Calculated properties

Formula, Space group, Case, experiment, Theory, Remark, Total magnetic moment per atom [μ_B/atom]
rhombohedral MnBO3, R-3c, on the lattice of YbBO3, -, HSE, -, 0.8
tetragonal PuNTe, P4/nmm, +2% biaxial strain in the (001) plane, -, PBEsol+SOC, -, 1.0
rhombohedral V3WNi3Si5, R3m, -, -, BEEF-vdW, -, 0.1
monoclinic Na2ScTiO4, P2/m, +2.4% biaxial strain in the (001) plane, -, TASK, -, 0.1
cubic NbVCl6, Fm-3m, -, -, r²SCAN, -, 0.2
Ti3VO8, Immm, +1.5% biaxial strain in the (100) plane, -, r²SCAN, -, 0.1
triclinic Co2Ni3Pt5Cu6, P1, P1 order with 59% unlike pairs, -, r²SCAN, -, 0.5
rhombohedral La3Fe2Co6Ni, R-3m, -, -, GGA-PBEsol, -, 0.5
Co5Pd, P4/mmm, -, -, GGA-PBEsol, -, 1.4
trigonal PdCo2PtIn2, P3m1, -, -, HSE, "doubtful: the cells may differ in a second way, such as a distortion that only some of them made, so their differences needn't come from the stated change", 0.7
hexagonal Co3Cu, P-6m2, -, -, WC, -, 1.2
monoclinic Co4Ni3Cu, P2/m, on the lattice of Co4Ni3Ag, -, GGA-PBEsol, -, 1.1
rhombohedral GdTlSe2, R-3m, -, -, r²SCAN, -, 1.8
cubic Ni7Si, Fm-3m, -, -, SOGGA, -, 0.3
cubic EuHg, Pm-3m, started as Pnma, -, mBEEF, -, 3.6
rhombohedral MgNiSn2O6, R3, spins alternating (0001) planes, -, HSE, -, 0.0
tetragonal MgRh4CoGa2, P4/mmm, +3.6% shear strain between [001] and [110], -, v2-sregTM, -, 0.3
cubic CdCoAl4O8, F-43m, -, -, B1WC, -, 0.2
Mn2AlZn, P4/mmm, -, -, LAK, -, 1.9
cubic TaCo2Al, Fm-3m, -0.5% biaxial strain in the (001) plane, unstrained TaCo2Al (Fm-3m): saturation moment per atom = 0.375 μB, BLYP, doubtful: the smearing may have much effect on the result, 0.5
rhombohedral TaW2Mo3Co7, R3m, -, -, v2-sregTM, -, 0.2
cubic CmSe2, Fm-3m, -, -, HSE03, -, 2.0
tetragonal BeMnS2, I-42d, -, -, r²SCAN, -, 0.0
rhombohedral MgVN2, R-3m, spins alternating (11-20) planes, -, r²SCAN, -, 0.0
RhCo3Ni2Ga6, I4/mmm, on the lattice of RhCo3Ni2Al6, -, GGA-PBEsol, doubtful, 0.1
beta-Mn2V2O7, -, -0.8% biaxial strain in the (001) plane, -, r²SCAN+SOC, -, 0.9
tetragonal FeCoAl2, P4/mmm, P4/mmm order with 33% unlike pairs, -, r²SCAN+rVV10, doubtful, 0.2
monoclinic MgLa2FeO6, C2/m, at 6 GPa, -, MS-B86bl, -, 0.2
hexagonal Gd3Pt2AuIn3, P-62m, -, -, HSEsol, -, 2.4
orthorhombic SnVF5, Immm, spins alternating (001) planes, -, HSE, -, 0.0
triclinic C20H14MnO10, P-1, -, -, r²SCAN+rVV10, -, 0.1
rhombohedral Bi2RuAlO6, R-3m, on the lattice of Bi2RuFeO6, -, r²SCAN, -, 0.1